Calculated properties

[DFT-HSE06] YVO4 (yttrium orthovanadate) in #141, (100) biaxial strain, ε = +1%: average volume per atom = 13.4 A^3/atom [expt.: unstrained YVO4 (I41/amd): volume = 13.28 Å³/atom (diffraction)]
[rMS-RPBEl] hexagonal barium titanium selenide, uniaxial strain ε = +2% along [0001]: average volume per atom = 27.4 A^3/atom
[HSE12s] Ca2Au2GaSn3 in #8, 0.5 GPa: average volume per atom = 23.5 A^3/atom
[DFT-HSE06] Cs2NiTeO6 in P-3m1, at 8 GPa: average volume per atom = 15.6 A^3/atom
[DFT-r2SCAN] α-zinc phosphide, (001) biaxial strain, ε = -1%: average volume per atom = 18.1 A^3/atom [expt.: unstrained Zn3P2 (P42/nmc): volume = 18.59 Å³/atom (diffraction)]
[DFT-PBEsol] Sr6AgIn in #139, uniaxial strain ε = -0.75% along [110]: average volume per atom = 40.9 A^3/atom
[DFT-r2SCAN] GaAl2P3 in #156, uniaxial strain ε = -1.6% along [0001]: average volume per atom = 20.2 A^3/atom
[PET-OMat-S (machine-learned potential)] chalcopyrite-type CuPN2: average volume per atom = 9.8 A^3/atom
[DFT-PBEsol] Ba4PbO5 in #87: average volume per atom = 20.0 A^3/atom
[MACE-MPA-0 (machine-learned potential)] FeNi8Au2 in C2/m: average volume per atom = 12.4 A^3/atom
[HSE06+D3(BJ)] C16H4Cl4N4 in #2: average volume per atom = 12.8 A^3/atom [expt.: volume = 12.89 Å³/atom (296 K, diffraction)]
[DFT-PBEsol] KC2N2I in #12, uniaxial strain ε = +1% along [010]: average volume per atom = 25.0 A^3/atom
[PET-MAD-S 1.6 (machine-learned potential)] rock-salt cadmium oxide, (001) biaxial strain, ε = +1%: average volume per atom = 13.1 A^3/atom [expt.: unstrained CdO (Fm-3m): volume = 12.94 Å³/atom (diffraction)]
[GFN1-xTB (tight binding)] Ti3VN4 in Cmmm, -2.25% biaxial strain in the (001) plane: average volume per atom = 8.3 A^3/atom
[DFT-PBEsol] Zr3Ti3N in #1, 3 GPa: average volume per atom = 17.0 A^3/atom
[DFT-HSE06] MgSn4Te5 in #87: average volume per atom = 31.0 A^3/atom
[GFN1-xTB (tight binding)] hexagonal close-packed rhodium: average volume per atom = 14.4 A^3/atom [expt.: Rh (Fm-3m): volume = 13.75 Å³/atom (diffraction)]
[r2SCAN+rVV10] V2Mn3CoSn2 in #160: average volume per atom = 13.0 A^3/atom
[SCAN+rVV10] Se (selenium) in #166: average volume per atom = 25.6 A^3/atom [expt.: Se (P21/c): volume = 30.28 Å³/atom (diffraction)]
[mBEEF] MnIr3Al2 in #164, 20 GPa: average volume per atom = 12.4 A^3/atom
[DFT (LDA)] Pt2CuAl in #47: average volume per atom = 13.4 A^3/atom
[DFT-r2SCAN] Ta3Ag in #65, 8 GPa: average volume per atom = 17.0 A^3/atom
[DFT-HSE06] PdCl2 (palladium(II) chloride) in #205: average volume per atom = 19.2 A^3/atom [expt.: PdCl2 (Pnnm): volume = 23.33 Å³/atom (diffraction)]
[PET-OMat-S (machine-learned potential)] WRuCoSi3 in Pmm2: average volume per atom = 14.8 A^3/atom
[PET-OMat-S (machine-learned potential)] NaGe6 in #63: average volume per atom = 23.5 A^3/atom
[DFT-r2SCAN] SiO2 (silica) in #12: average volume per atom = 18.9 A^3/atom [expt.: volume = 19.57 Å³/atom (30 K, diffraction)]
[DFT-r2SCAN] Tl3SeO4F in I4/mcm: average volume per atom = 18.7 A^3/atom
[DFT-r2SCAN] Ba2HgAs2 in #36, (001) biaxial strain, ε = -1.6%: average volume per atom = 32.4 A^3/atom
[PET-OMat-S (machine-learned potential)] MnCo5Ga2 in #139, (110) biaxial strain, ε = -2%: average volume per atom = 11.6 A^3/atom
[PET-OMat-S (machine-learned potential)] CoNiAl2 in #225: average volume per atom = 11.9 A^3/atom
[EAM (force field)] Mo4WAl in #12, (001) biaxial strain, ε = -2%: average volume per atom = 15.6 A^3/atom
[vdW-DF2] RuSb in #62, (010) biaxial strain, ε = +0.8%: average volume per atom = 21.1 A^3/atom [expt.: unstrained RuSb (Pnma): volume = 18.15 Å³/atom (diffraction)]